First-principles data

Cs2ScCl5 in P4/mmm, Mg substituting for Sc, 1 in 4 by vdW-DF2 (remark: doubtful: it includes the strain energy of another functional's geometry) -> substitution energy 3.64 eV
AgRuO$_4$ in P$\bar{1}$ by DFT (r2SCAN) -> lattice constant a 4.938 Å, lattice constant b 5.318 Å, lattice constant c 6.379 Å, density 6.084 g/cm³, mean distance to the nearest neighbour 1.813 Å, shortest distance between two atoms 1.399 Å
tetragonal VLaO$_4$, copper incorporated on the vanadium sublattice, 1 in 6 by mBEEF (remark: doubtful: the moment doesn't fit the electron count, so bands are partly filled on this k-mesh) -> net spin moment of the cell 2.666 μB, largest spin moment on one atom 0.823 μB
In$_2$Se$_5$ in I4/m, neutral indium vacancy, 28-atom cell by PBEsol+D3(BJ) (remark: doubtful: the moment doesn't fit the electron count, so bands are partly filled on this k-mesh) -> net spin moment of the cell 2.63 μB, largest spin moment on one atom 0.270 μB
orthorhombic HgO, arsenic incorporated on the oxygen sublattice, 1 in 16 by DFT-LDA -> net spin moment of the cell 1 μB, largest spin moment on one atom 0.194 μB
Ge2SnF8 in C2/m, sheet, 1 layer by vdW-DF3-opt2 -> electron affinity 3.78 eV
Zn$_3$PtRhIrY$_3$ in P3 by DFT-LDA -> density of states within about 0.4 eV of the Fermi level 0.558 states/eV per atom
AgPd$_3$S$_4$ in P4$_2$/m, boron incorporated on the sulfur sublattice, 1 in 16 by r2SCAN+D3(BJ)+SOC (remark: doubtful: it includes the strain energy of another functional's geometry) -> substitution energy 2.66 eV
AlIn$_4$N$_3$P$_2$ in R3m, carbon incorporated on the nitrogen sublattice (next to 4 In), 11.1% C by OFR2 -> density of states within about 0.4 eV of the Fermi level 0.102 states/eV per atom
WSiC2 in R3m, Ge substituting for C (site 3 of 8), 3.12% Ge by DFT (r2SCAN) -> lattice constant a 3.123 Å, lattice constant c 66.61 Å, mean distance from the doped site to its 4 nearest neighbours 2.496 Å, change in volume per atom 1.404 %
Rh$_3$Ti$_2$ (001) surface in I4/mmm, 7.5 Å film by DFT-LDA -> work function 4.77 eV
In$_2$SrP$_2$ in R$\bar{3}$m by DFT (r2SCAN) -> volume 26.4 Å³ per atom [lab value: In2SrP2 (P63/mmc): volume 25.86 Å³/atom (90 K, diffraction)]
Ga$_2$CdSiO$_6$ in P$\bar{3}$m1 by r2SCAN+D3(BJ)-ATM -> calculated widest gap near the Fermi level 1.097 eV, calculated gap between filled and empty levels 1.097 eV
Sc3In3Ga2N8 in C2/m, neutral Ga-on-In antisite (site 2 of 2), 48-atom cell by DFT (r2SCAN) -> mean outward shift of the defect site's first shell of neighbours -0.118 Å, largest shift of a host atom 0.357 Å
Pt$_3$CuNi$_4$Co$_2$ in C2 by DFT (PBEsol) -> net magnetic moment 0.68 μB per atom
Sn$_2$SrTe$_3$ in P$\bar{3}$m1 by M06-HF -> calculated widest gap near the Fermi level 4.919 eV, calculated gap between filled and empty levels 4.919 eV
BiPd$_2$ (110) surface in Cmc2$_1$, 10.1 Å film by hybrid DFT (HSE06) -> work function 4.32 eV
CaMgYZn in F-43m, (110) surface, 10.4 Å film by MS1 (remark: doubtful: it includes the strain energy of another functional's geometry) -> surface energy 0.81 J/m²
WSTe, Nb substituting for W (6-fold site) in a sheet, 1 in 12 by DFT (r2SCAN) -> substitution energy -1.16 eV
ScYCS in R3m, silicon incorporated on the carbon sublattice, 1 in 13 by hybrid DFT (HSE06) (remark: doubtful: it includes the strain energy of another functional's geometry) -> substitution energy 1.18 eV
Mo$_3$W$_2$Se$_{10}$ in Cm by rVV10 -> volume 21.3 Å³ per atom
Pt$_5$Cr in Amm2, nickel incorporated on the chromium sublattice, 1 in 6 by PBEsol+DMFT -> largest lasting moment of a d shell in the paramagnet 3.148 μB, largest instantaneous moment of a d shell 3.502 μB
Co2AlSi in Fm-3m, (110) surface, 7.9 Å film by DFT (r2SCAN) (remark: doubtful) -> surface energy 1.95 J/m²
TaInO$_4$ in I4$_1$md, neutral tantalum on the indium site, 24-atom cell by DFT (r2SCAN) (remark: doubtful: the moment doesn't fit the electron count, so bands are partly filled on this k-mesh) -> calculated widest gap near the Fermi level 2.615 eV, calculated gap between filled and empty levels 0.000 eV